DFT results

M-type GdTaO4 in C2/c, Zr substituting for Gd, 1 in 4 / PBEsol+U (remark: doubtful) / M_tot per cell: 21.65 μB / maximum spin magnetic moment on a single atom: 6.853 μB
ruthenia (RuO2) in P4_2/mnm / HSEsol / calculated bandgap energy: 0.0 eV [observed: band gap = 0 eV (rutile, metallic, no gap)]
Ga3Al3P4As2 in P3m1, neutral P vacancy (site 1 of 4), 48-atom host supercell / r2SCAN (remark: doubtful: the moment doesn't fit the electron count, so bands are partly filled on this k-mesh) / M_tot per cell: 0.556 μB / maximum spin magnetic moment on a single atom: 0.046 μB
3R-gallium monoselenide, Ta-on-Se substitution (site 1 of 2), x_Ta = 12.5% / rev-vdW-DF2 / M_tot per cell: 0.958 μB / maximum spin magnetic moment on a single atom: 0.582 μB
La2AlGe2 in P4/mbm, neutral H in an interstitial position, 30-atom host supercell / r2SCAN / maximum change in position of a host atom: 0.166 Å
MgCu2 in P6_3/mmc / r2SCAN+D3(BJ)-ATM / cell volume per atom: 14 A^3/atom [observed: MgCu2 (Fd-3m): volume = 14.42 Å³/atom (diffraction)]
NbAu2 in P6/mmm, Ag-on-Nb substitution, sublattice concentration 1/9 / HISS / electronic density of states near the Fermi level (within about 0.4 eV): 0.304 states/eV per atom
Sr7Ag3 in P6_3mc, Li-on-Ag substitution, x_Li = 16.7% / HSE06 / electronic density of states near the Fermi level (within about 0.4 eV): 0.768 states/eV per atom
ZrPdSb in Pnma, (001) surface, 15.8 Å film / PBEsol / surface energy σ: 1.6 J m⁻²
dysprosium monoselenide (DySe), (001) slab, thickness ≈ 12 Å, Y substituted for the outermost Dy / PBEsol / electronic density of states near the Fermi level (within about 0.2 eV): 2.000 states/eV per atom / spin polarisation of the electronic states near the Fermi level: -78.07 % / maximum spin magnetic moment on a single atom: 4.476 μB
CoIn2 in Fddd, (100) surface, 3.9-Å-thick slab / HISS / net spin moment: 0.6 μB per atom
YSeF in P63/mmc, (10-10) surface, 7.0 Å film / HSE06 / CBM depth below vacuum: 3.8 eV
Au4Si, (110) slab, thickness ≈ 8 Å, Ag substituted for the outermost Au / r2SCAN (remark: doubtful: the gap is so narrow that the bands may be crossed or inverted) / calculated lowest direct band-gap energy E_dir: 0.316 eV
CaZn2Al2, (100) slab, thickness ≈ 8 Å, Ge substituted for the outermost Al / HSE06 (remark: doubtful) / electronic density of states near the Fermi level (within about 0.2 eV): 0.274 states/eV per atom
BaGe3 in I4/mmm, Ca substituting for Ba (12-fold site), 1 in 8 / r2SCAN (remark: doubtful) / energy of substitution: 0.5 eV
Mg2Al2Se3Te2 in P-3m1, sheet, 1 layer / r2SCAN+D3(BJ) / formation energy from the elements: -1.0 eV atom⁻¹